{"formula": "Sr3Al2O6 (tristrontium aluminate)", "sg": "#139", "xc": "an optimally tuned hybrid (PBE-based, with a spin-orbit correction)", "calculated lowest direct band gap minus fundamental band gap from the optimally tuned hybrid [eV]": 0.22}
{"formula": "Te2O5", "sg": "P21", "case": "P on Te's site", "xc": "the study of a defect (r2SCAN, against HSE06's band edges)", "formation energy of the defect with the Fermi level at mid-gap, under growth conditions that favour it [eV]": 1.54}
{"formula": "BaCaZr2O6", "sg": "Imm2", "xc": "r²SCAN", "mean atomic volume [Å^3/atom]": 14.0}
{"formula": "LiNbO3-type zinc metastannate", "sg": "#161", "xc": "DD-r2SCANH with spin-orbit coupling", "calculated VBM–CBM gap [eV]": 4.16, "measured": "band gap = 3.4 eV"}
{"formula": "yttrium thallium telluride Y5Tl2Te2", "sg": "#64", "xc": "r2SCAN+rVV10", "formation enthalpy [eV/atom]": -0.99}
{"formula": "scandium chromium carbide ScCrC2", "sg": "#194", "xc": "r2SCAN+rVV10", "bulk elastic modulus [GPa]": 195}
{"formula": "chalcopyrite MgSiP2", "sg": "I-42d", "case": "gap: HSE06, wavelength: 589, thickness: 500", "xc": "r2SCAN with spin-orbit coupling, by independent particles and with the shift to HSE06's gap", "variation of the optical absorption onset with polarisation (SOC included) [eV]": 0.27, "α at 589 nm with spin–orbit interaction [per μm]": 0, "upper limit of solar power conversion efficiency (PCE) for a 500 nm film with SOC included [%]": 4.8, "independent-particle electronic dielectric constant ε∞ with SOC": 7.67}
{"formula": "Cu3PS4", "sg": "Pmn21", "xc": "r2SCAN+rVV10", "mean atomic volume [Å^3/atom]": 16.9, "measured": "volume = 17.52 Å³/atom (diffraction)"}